Computed values

HSE06 hybrid DFT gives manganese monoboride in I4₁/amd a computed E_gap of 0.00 eV. In the lab, MnB (Pnma) shows a band gap of 0 eV (a metal, no gap).
evGW0@r2SCAN predicts that MgGaF₅ in C2/c has a computed E_gap of 10.55 eV.
DFT (PBEsol) gives Zr₃Bi₂Sn in Cmcm a computed E_gap of 0.00 eV.
HSE06 hybrid DFT predicts that IGZO in R3m has a computed E_gap of 3.01 eV. As measured, InGaZnO4 (R-3m) has a band gap of 3.27 eV (powder, optical gap).
DFT (PBEsol) predicts that BaSrSc4O8 in P1 has a computed E_gap of 3.67 eV.
ωB97X predicts that Cu₃AgZn₂Si₂Te₈ in C2 has a computed E_gap of 5.13 eV.
DSH gives Mg₂SnSiN₄ in I4̄2m (+1% uniaxial strain along [001]) a computed E_gap of 3.23 eV.
r2SCAN meta-GGA gives TiWS₂Se₂ in P3̄m1 (+1% biaxial strain in the (0001) plane) a computed E_gap of 0.00 eV.